Calculated properties

- FeCr2O4 (Fd-3m): optB88-vdW calculated band gap 0.0 eV [experiment: FeCr2O4 (Fddd): band gap = 2.5 eV (single crystal, 10 K, optical conductivity onset from reflectivity)]